ε-FeSi (space group P213), +2% biaxial strain in the (001) plane by DFT-HSE06 → calculated smallest valence-to-conduction band gap at the same k-point 1.497 eV, strain-induced change in total energy 13.06 meV atom⁻¹, mean in-plane stress σ_∥ (positive = tensile) 9.766 GPa; vs lab value: unstrained FeSi (cubic FeSi (B20), P213): smallest direct gap = 0.07 eV (single crystal, 7 K, spectroscopic ellipsometry)
AgGaO8Se2 (space group C2/m, No. 12), -3% biaxial strain in (001), no Poisson relaxation by TASK → calculated smallest valence-to-conduction band gap at the same k-point 2.657 eV